Compound & Space group & System & Theory & Remark & Result & observed \\
\hline
La$_{2}$Y$_{2}$Sc$_{2}$O$_{9}$ & Cm & neutral Y-on-La antisite (site 1 of 2), simulation box of 30 atoms & PBEsol & - & theoretical widest gap near the Fermi level 3.733 eV; theoretical gap between filled and empty levels 3.733 eV & - \\
Ac$_{2}$MnO$_{2}$Se$_{2}$ & P-1 & neutral vacant Ac site, simulation box of 28 atoms & PBEsol & doubtful & theoretical widest gap near the Fermi level 0.204 eV & - \\
VCl$_{3}$ & P-31m & - & B3LYP & doubtful & theoretical widest gap near the Fermi level 2.714 eV & VCl3 (R-3): band gap 2.08 eV (film, 1 layer, 4.3 K, scanning tunnelling spectroscopy) \\
BaSrAl$_{4}$O$_{8}$ & Imm2 & neutral vacant O site (site 3 of 3), simulation box of 28 atoms & PBEsol & - & theoretical widest gap near the Fermi level 3.017 eV; theoretical gap between filled and empty levels 3.017 eV & - \\
Ga$_{2}$AlNP$_{2}$ & Cm & neutral Ga-on-Al antisite (next to 1 N), simulation box of 36 atoms & HISS & - & theoretical widest gap near the Fermi level 1.130 eV; theoretical gap between filled and empty levels 1.130 eV & - \\
WMo$_{3}$Se$_{6}$Te$_{2}$ & Pm & - & r2SCAN+rVV10 & - & theoretical widest gap near the Fermi level 0.851 eV; theoretical gap between filled and empty levels 0.851 eV & - \\
Hg$_{6}$SeTe$_{5}$ & P2 & As dopant on a Te site (site 1 of 3), substituted fraction x = 1/10 & r²SCAN & - & theoretical widest gap near the Fermi level 0.766 eV; theoretical gap between filled and empty levels 0.000 eV & - \\
cubic ZrV$_{2}$O$_{7}$ & Pa-3 & Lu dopant on a Zr site, substituted fraction x = 1/4 & HSE06 & - & theoretical widest gap near the Fermi level 3.834 eV; theoretical gap between filled and empty levels 0.000 eV; net spin moment of the cell 1 μB; largest spin moment on one atom 0.073 μB & undoped ZrV2O7 (Pa-3): optical gap 2.05 eV (ceramic, 298 K, UV-vis absorption) \\
MgInAlO4 & Cm & - & mBJ & - & theoretical widest gap near the Fermi level 4.294 eV; theoretical gap between filled and empty levels 4.294 eV & - \\
BaOsF6 & R-3m & - & HSE06 & doubtful & theoretical widest gap near the Fermi level 2.200 eV & - \\
Ga$_{4}$NPAs$_{2}$ & P-4m2 & neutral As-on-P antisite, simulation box of 32 atoms & HISS & - & theoretical widest gap near the Fermi level 1.131 eV; theoretical gap between filled and empty levels 1.131 eV & - \\
YSc$_{3}$In$_{2}$N$_{6}$ & P-3m1 & neutral vacant N site (next to 3 In and 3 Y), simulation box of 36 atoms & HSE06 & - & theoretical widest gap near the Fermi level 1.277 eV; theoretical gap between filled and empty levels 0.000 eV & - \\
H$_{6}$CdI$_{2}$C$_{2}$N$_{2}$O$_{2}$ & P-1 & Ge dopant on a C site, substituted fraction x = 1/4 & DD-r2SCANH & - & theoretical widest gap near the Fermi level 5.512 eV; theoretical gap between filled and empty levels 5.512 eV & - \\
Ba2ZnO3 & C2/c & - & r2SCAN0 & - & theoretical widest gap near the Fermi level 5.500 eV; theoretical gap between filled and empty levels 5.500 eV & - \\
Ba$_{5}$Sb$_{4}$ & P2$_{1}$/c & - & HSEsol & - & theoretical widest gap near the Fermi level 0.683 eV; theoretical gap between filled and empty levels 0.683 eV & - \\
SnPt$_{2}$SSe$_{5}$ & P3m1 & - & HSE06+D3(BJ) & - & theoretical widest gap near the Fermi level 0.542 eV; theoretical gap between filled and empty levels 0.542 eV & - \\